First-principles data

NbMg₂B₆ in P6/mmm, spin-orbit: if heavy by anisotropic Eliashberg theory in r2SCAN => superconducting temperature by anisotropic Eliashberg theory in r2SCAN, with any correction for spin-orbit coupling 1.5 K
Al₄Ag₈La in I4/mmm by DFT (r2SCAN) => net magnetic moment 0.0 μB per atom
LiB₂C₂ in P-3m1 by optB86b-vdW => formation energy 0.0 eV per atom
SnGeSeS in R3m by HSE06+D3 => formation energy -0.3 eV per atom
BiLiI₄ in P2/m by G0W0 with spin-orbit coupling => calculated band gap 2.4 eV
Ga₂Pd in Fm-3m by DFT (r2SCAN) => volume 17 Å³ per atom
TaRuSb in F-43m by DFT (r2SCAN) => volume 19 Å³ per atom
TlBiHfTiO6 in R3m by hybrid DFT (HSE06) => calculated band gap 3.1 eV
Zr₂HfMgY₂Li₂N₇ in R3m by DFT (r2SCAN) => formation energy -1.6 eV per atom
cotunnite-type zirconium oxide by hybrid DFT (HSE06) => calculated band gap 4.4 eV [experiment: ZrO2 (phase not stated): band gap = 5.7 eV (approximate)]
V₄Ta₂O₉ in P-3c1 by r2SCAN+U => bulk modulus 171 GPa
MoO3 in Pmc21 by DFT (r2SCAN) => volume 14 Å³ per atom [experiment: MoO3 (Pnma): volume = 12.69 Å³/atom (diffraction)]
V₂CrAlO₈ in C2/m by r2SCAN+U => largest atomic moment 2.32 μB, magnetisation 0.00 T, lead of parallel spins over the best other order -1 meV per magnetic atom
PaLaO₄ in I4₁/amd by DFT (r2SCAN) => electronic permittivity by r2SCAN 5.17
Ni₇Fe in Fm-3m by DFT (r2SCAN) => shear modulus 105 GPa, Young's modulus 271 GPa
Zr₃GeO₈ in I-42m by hybrid DFT (HSE06) => volume 11 Å³ per atom [experiment: volume = 10.91 Å³/atom (diffraction)]
Pd₄Ta₃Mg₃ in P4/mmm, spin-orbit: if heavy by the Boltzmann equation for a metal (r2SCAN, scaled by Ziman's formula, with PBEsol's spin-orbit correction) => phonon-limited resistivity at 77 K by Ziman's formula in r2SCAN, with any correction for spin-orbit coupling 3.85 μΩ cm
CsYP2Se6 in P312 by DD-r2SCANH with spin-orbit coupling => excess of the least direct gap over the band gap by DD-r2SCANH 0.18 eV
Cs2Ba2Mg7Ga4F24 in Fd-3m, (110) surface by DFT (r2SCAN) => surface energy 0.5 J/m²
Co₁₁Si₂₈ in R-3m by time-dependent r2SCAN => main peak of electron energy loss by TDDFT 20.3 eV
ScTeBr in Pmmn by hybrid DFT (HSE06) => calculated band gap 1.2 eV
InCdMgAsSe₂ (11-23) surface in R3m by DFT (r2SCAN) => surface energy 0.5 J/m²
Al₁₈Mn₃C₁₁ in P2/c by DFT (r2SCAN) => volume 12 Å³ per atom
VAgTl₂O₄ in C2/c by r2SCAN+U => formation energy -1.4 eV per atom
CuAg₂SbS₄ in I-42m by hybrid DFT (HSE06) => net magnetic moment 0.0 μB per atom
AuIrBa₆ in R3, element: Ir by DFT (r2SCAN) => range of the isomer shifts of ¹⁹³Ir's sites 0.00 mm/s
ZrTe2Br5 in C2/m by hybrid DFT (HSE06) => density-of-states mass of the holes in HSE06 3.11 mₑ, complexity factor of the holes in HSE06 1.9, hole mass in HSE06, in the lightest direction 1.47 mₑ, hole mass in HSE06, in the heaviest direction 6.95 mₑ, least vertical distance from the holes' band to the next, near its edge, in HSE06 0.07 eV, assured complexity factor of the holes in HSE06 1.9
Ta₂Bi₄PbO₁₁Te in P2₁ by DFT (r2SCAN) => volume 16 Å³ per atom
WNpO₆ in P4/nmm by HSE06, on the structure from r2SCAN+U, of the electrons alone, at long wavelengths => birefringence 0.204, refractive index 1.564
SnMgAg₂Te₄ in I-42m by DFT (r2SCAN) => volume 34 Å³ per atom
CuAg₃O₆ in P1 by Meep, on r2SCAN+U with the gap of HSE06 => wire-grid extinction ratio at 365 nm 41.1 dB, wire-grid transmittance at 365 nm 60 %
Ga4SbSi3P3N12 in P-43n by DFT (r2SCAN) => density 4.27 g/cm³, energy above competing phases -21 meV/atom, cohesive energy 4.99 eV/atom